At the DFT-PBEsol level, a (0 0 1)-oriented CrB-type CaSi surface (film thickness 7.8 Å) shows an electronic DOS in a window of about ±0.2 eV centered on the Fermi energy of 0.486 states/eV per atom. At the DFT-r2SCAN level, ordered Si1.5Ge1.5N4 [#5] shows an average volume per atom of 10.4 Å³/atom. At the r2SCAN+rVV10 level, Sn substituting for Ga in a sheet of GaAlO3 (1 in 7) (remark: doubtful: the moment doesn't fit the electron count, so bands are partly filled on this k-mesh) shows a net spin magnetisation per cell of 0.778 Bohr magnetons and a maximum local spin moment of 0.136 Bohr magnetons. At the DFT-PBE level, a (1 0 0)-oriented tetragonal HfO2 surface (film thickness 3.6 Å) shows an EA of 2.04 eV. As measured, HfO2 (phase not stated) has an electron affinity of 2.5 eV. According to HSE03, a sheet of SnSSe [P21/m] (2 layers) has a computed minimum direct band gap of 1.487 eV. According to MACE-MPA-0 (machine-learned potential), Co2ThAs2 [#129] has a bulk modulus of 151 GPa. According to r2SCAN+D3(BJ), a neutral W vacancy (site 3 of 4) in W2SeTe3 [Pm] (24-atom cell) has a mean outward NN displacement Δr around the defect of 0.048 Å and a displacement d_max of the most displaced host atom of 0.629 Å. At the r2SCAN+rVV10 level, Sc2O3 [#167] shows an average volume per atom of 11.7 Å³/atom. In the lab, Sc2O3 (Ia-3) shows a volume of 11.92 Å³/atom (diffraction).